Computed values

With PET-MAD-S 1.6 (machine-learned potential), we obtain for Mg2CdPbF8 in I4/mmm a mean atomic volume of 12 A^3/atom.

Calculations on a $\mathrm{Mn_{Li}}$ center in lithium indium oxide in P4/nmm, #129 ((001) biaxial strain ε$_{∥}$ = +1.5% (ordered-cell indexing), 12.5% Mn) with PBE+D3(BJ) yield a cell length a of 3.374 Å, a c of 8.423 Å, a mean distance between the dopant and its 4 nearest neighbours of 1.960 Å and a per-atom volume change ΔV/V$_{0}$ of 1.668 %.

Calculations on the (11$\bar{2}$0) facet of In$_{2}$CTe in R3m, #160 (7.9 Å thick film) with WC (remark: doubtful: it includes the strain energy of another functional's geometry) yield a surface formation energy of 0.5 J m-2.

Calculations on a sheet of ZrSn2S6 in C2/m (1 layer) with LDA yield an electron affinity (EA) of 5.9 eV.

With LDA, we obtain for the (11$\bar{2}$0) facet of BaCuP in P6$_{3}$/mmc, #194 (6.1 Å thick film) an IP of 3.4 eV.

Calculations on a neutral S vacancy (site 1 of 6) in Cd5HgS6 in P3m1 (36-atom cell) with PBEsol yield an avg. 1NN radial relaxation around the defect (+ outward, − inward) of -0.418 Å and a maximum host-atom displacement of 0.686 Å.

With WC, we obtain for a neutral $\mathrm{v_{Si}}$ center in β-silicon nitride in P6$_{3}$/m, #176 (silicon-rich, 28 atoms/cell) (remark: doubtful: it includes the strain energy of another functional's geometry) a formation energy E$_{f}$ of 11.6 eV.

Calculations on the (001) facet of Hf$_{2}$TiN$_{3}$ in I4/mmm, #139 (13.5 Å thick film) with PBE yield a ⟨d$_{NN}$⟩ of 2.173 Å, a geometric slab thickness excluding atomic radii of 11.32 Å and a minimum distance between any two atoms of 2.075 Å.

With SevenNet-0+D3(BJ) (machine-learned potential), we obtain for GeSiO4 in Pmn21 a mean atomic volume of 9 A^3/atom.

Calculations on the (111) facet of molybdenum (10.0 Å thick film) with PBE yield a near-Fermi-level density of states (DOS, window half-width ≈ 0.2 eV) of 0.821 states/eV per atom.

With PBEsol, we obtain for the (001) facet of bismuth antimonide in P2/m, #10 (6.4 Å thick film) a surface formation energy of 0.3 J m-2.

With PBEsol, we obtain for a neutral $\mathrm{Ge_{Te}}$ center in a sheet of Ge$_{4}$S$_{2}$SeTe (32-site supercell) a thickness between the outermost atoms of 3.015 Å, an avg. 1NN radial relaxation around the defect (+ outward, − inward) of -0.183 Å and a maximum host-atom displacement of 0.223 Å.

With PBE, we obtain for BiRuO3 in R3c a near-Fermi-level density of states (DOS, window half-width ≈ 0.4 eV) of 0.605 states/eV per atom.

With PBEsol, we obtain for the (010) facet of W$_{3}$GeSi$_{5}$ in Fmm2, #42 (20.7 Å thick film) (remark: doubtful: it includes the strain energy of another functional's geometry) a surface formation energy of 2.7 J m-2.

With WC, we obtain for a $\mathrm{Bi_{Sb}}$ center in Hf$_{4}$CoIr$_{3}$Sb$_{4}$ in P$\bar{4}$3m, #215 (substitution level 1/8) (remark: doubtful: it includes the strain energy of another functional's geometry) a substitution energy of 1.0 eV.

With r2SCAN, we obtain for a $\mathrm{N_{O}}$ center in Al$_{6}$O in R$\bar{3}$m, #166 (substitution level 1/4) a cell length a of 7.408 Å, a c of 19.06 Å, a mean distance between the dopant and its 3 nearest neighbours of 1.784 Å and a per-atom volume change ΔV/V$_{0}$ of 0.498 %.

With PBEsol, we obtain for the (110) facet of half-Heusler yttrium platinum antimonide (6.9 Å thick film) (remark: doubtful) an electron work function of 3.8 eV.

With AM05, we obtain for the (100) facet of HgZn$_{4}$Se$_{4}$Te in Imm2, #44 (8.4 Å thick film) an IP of 5.5 eV.

Calculations on PtPb4 in Ccce with PBEsol yield a G$_{H}$ of 11.80 GPa and a Young's modulus E in the Hill approximation of 32.96 GPa.

Calculations on the (001) facet of KSbSe$_{2}$ in P2/c, #13 (18.8 Å thick film) with r2SCAN yield a theoretical smallest direct gap of 1.460 eV.

Calculations on a $\mathrm{Sc_{Zr}}$ center in HZO in P$\bar{4}$m2, #115 (substitution level 1/4) with SevenNet-l3i5 (machine-learned potential) yield a substitution energy of 2.1 eV.

Measurements on undoped Ag3SbS3 (pyrargyrite, R3c) find a band gap of 1.84 eV (powder, diffuse reflectance spectroscopy). With PBEsol, we obtain for a $\mathrm{Pb_{Sb}}$ center in pyrargyrite silver thioantimonite in R3c, #161 (substitution level 1/4) a theoretical width of the largest electronic gap close to E$_{F}$ of 0.368 eV and a theoretical HOMO-LUMO gap of 0.000 eV.

Calculations on the (110) surface of Mn2NiZn in P4/mmm (6.2 Å film) with PBE yield a surface formation energy of 1.5 J m-2.

Calculations on the (11$\bar{2}$0) facet of In$_{2}$NP in P3m1, #156 (7.8 Å thick film) with PBE yield an electron affinity (EA) of 4.6 eV.